Computed values

V2TaC2 (C2/c) by WC → theoretical energy gap 0.00 eV
Bi3SbSeTe5 (R3m), under an applied pressure of 1 GPa by DFT-r2SCAN → theoretical energy gap 0.49 eV
rhombohedral Lu6MoO12 (R-3) by HSE12 → theoretical energy gap 4.05 eV
Sr2GaP2O8F2 (P2_1/c), under biaxial strain of +1.5% in the (001) plane, other dimensions fixed by DFT (LDA) → theoretical energy gap 0.00 eV
FePd (iron palladium) (Pm-3m) by DFT-r2SCAN (remark: not the ground state) → theoretical energy gap 0.00 eV
Au2CuIn (Fm-3m) by HISS → theoretical energy gap 0.00 eV
HfTiC (P4/nmm) by DFT-HSE06 → theoretical energy gap 0.00 eV
LiRhSe2 (P-3m1), under an applied pressure of 8 GPa by DFT-PBEsol (remark: doubtful: the gap is so narrow that the bands may be crossed or inverted) → theoretical energy gap 0.09 eV
MgZnC (F-43m) by r2SCAN0 → theoretical energy gap 2.31 eV
Zr2Hf2Ge3 (C2/m), same cell size and shape as Zr2Ti2Ge3 by r2SCAN-L → theoretical energy gap 0.00 eV
La2MnPd3P4 (P-4m2) by HISS (remark: not the ground state) → theoretical energy gap 0.00 eV
KClF6 (R-3m), +1.6% biaxial strain in the (11-20) plane by DSH → theoretical energy gap 7.08 eV
SnBi2ZrO6 (R3) by DFT-HSE06 → theoretical energy gap 2.60 eV
C20H10N2 (P-1), under an applied pressure of 4 GPa by RS-DDH → theoretical energy gap 1.71 eV
Rb5AgAs2 (R-3m) by DFT-HSE06 → theoretical energy gap 1.04 eV
Y3Ga2SnGe (Cm) by DFT-PBEsol → theoretical energy gap 0.00 eV
Cs2ZrClBr5 (I4mm) by TPSSh → theoretical energy gap 3.75 eV
double perovskite Ba2GdSbO6 by DFT-HSE06 → theoretical energy gap 5.64 eV; vs measured: band gap = 4.46 eV (UV-Vis reflectance)
PbHOBr (P6_3mc) by DFT-HSE06 → theoretical energy gap 3.94 eV
PuRu2 (Fd-3m) by SOGGA → theoretical energy gap 0.00 eV; vs measured: band gap = 0 eV (MgCu2 type, metallic, no gap)
WMo2S2Te4 (P3m1), under uniaxial strain of +1% in the [11-20] direction by r2SCAN+D3(BJ) → theoretical energy gap 0.00 eV
NaAlSiSe4 (I-4) by DFT-HSE06 → theoretical energy gap 4.06 eV
BeZnPb2As4 (Fmm2) by DFT-HSE06 → theoretical energy gap 0.00 eV
Au3Al (I4/mcm) by DFT-HSE06 → theoretical energy gap 0.00 eV